compound; space group; system; observed; method; remark; result
Ca23PtHf4O32; Cmmm; -; -; r2SCAN meta-GGA; -; volume 14.3 Å³ per atom
FePd7; I4/mmm; -; -; r2SCAN meta-GGA; -; volume 14.7 Å³ per atom
La3Co4B4N3; I4/mmm; -; -; r2SCAN meta-GGA; -; magnetic moment 0.00 μB per atom
HfVGe; P4/nmm; -; -; r²SCAN+rVV10; -; bulk modulus 152 GPa
sigma-phase Ta11Pt4; -; -; -; r2SCAN meta-GGA; -; "elongation of the equilibrium shape 1.01; flatness of the equilibrium shape 1; share of the equilibrium shape on its main form of face 25.7 %; mean surface energy of the equilibrium shape 2.84 J/m²; formation energy of a 5 nm particle -0.100 eV per atom; sphericity of the equilibrium shape 0.98"
MgP4 (magnesium tetraphosphide); P21/c; -; -; r2SCAN meta-GGA; -; "shear modulus 42 GPa; Young's modulus 103 GPa"
BiAsSe3; R3m; -; -; r²SCAN+rVV10; -; calculated band gap 0.58 eV
Sm2Fe15Co2; Cm; (1 1 0) surface; -; r2SCAN meta-GGA; -; surface energy 1.85 J/m²
KAlTe2; I4/mcm; (1 1 0) surface; -; RPBE; on (110), nearest to Al and Te; "barrier to splitting gaseous H2 in RPBE 1.189 eV; transition-state energy for splitting H2 in RPBE 1.19 eV"
LiMnVO4; Cmcm; -; -; r2SCAN meta-GGA; -; bulk modulus 101 GPa
LuVO4 (lutetium orthovanadate); C2/m; -; LuVO4 (I41/amd): highest zone-centre phonon 899 cm⁻¹ (Raman); HSE06 hybrid DFT; without LO-TO splitting; highest zone-center phonon 980 cm⁻¹
VSiAs; P4/nmm; -; -; r2SCAN meta-GGA; -; "density 5.98 g/cm³; energy above competing phases 16 meV/atom; cohesive energy 4.53 eV/atom; states at Fermi level 0.16 per eV per atom"